First-principles data

RaMoO4 (I41/a); r2SCAN; hole effective mass m_h* in the (001) plane 4.0 m_e; effective hole mass along the crystallographic c axis 11 m_e
HgSbI (#12); r²SCAN+rVV10; hole effective mass at 8° from the c* axis 0.17 m_e; m*_h,b 1.0 m_e; hole band mass in a direction inclined at 8° to [100] 2.7 m_e
Mn2Fe(PO4)3 (#15); r²SCAN+U; m* of holes at 10° from the c-axis 1.3 m_e; effective mass of holes at 10° to the bc-plane normal 3.8 m_e; m*_h,b 6.3 m_e
NaC2N3 (#14); r2SCAN; hole band mass in a direction inclined at 3° to [100] 4.1 m_e; hole effective mass at 3° from the c* axis 35 m_e
Na2PmErTe4 (#10); r²SCAN+rVV10; m_h* along a 0.38 m_e; m*_h,b 0.40 m_e; hole effective mass perpendicular to the ab plane 2.2 m_e
Cs2CeSc2Se6 (#12); r²SCAN+rVV10; m_h* along a 0.69 m_e; m*_h,b 0.90 m_e
Ag3MnF6 (#14); r²SCAN+U; m*_h,b 1.4 m_e; hole band mass in a direction inclined at 4° to [100] 1.9 m_e; hole effective mass at 4° from the c* axis 4.8 m_e
RbTlRhF6 (#149); r2SCAN; hole effective mass m_h* in the (001) plane 17 m_e
Ca2ZnWO6 (C2/m); r2SCAN; m*_h,b 0.53 m_e; m* of holes at 7° from the c-axis 0.71 m_e; effective mass of holes at 7° to the bc-plane normal 19 m_e
WS2 (P-6m2); r²SCAN+rVV10; hole effective mass m_h* in the (001) plane 1.1 m_e; effective hole mass along the crystallographic c axis 0.64 m_e [measured: WS2 (single layer, P63/mmc): hole mass 0.4 m_e (monolayer, film, 110 K, ARPES)]
AcAlMoO6 (#149); r2SCAN; hole effective mass m_h* in the (001) plane 3.0 m_e; effective hole mass along the crystallographic c axis 1.2 m_e
C20H13ClS (#2); r²SCAN+rVV10; hole band mass in a direction inclined at 2° to [100] 1.2 m_e; m* of holes at 6° from the c-axis 2.7 m_e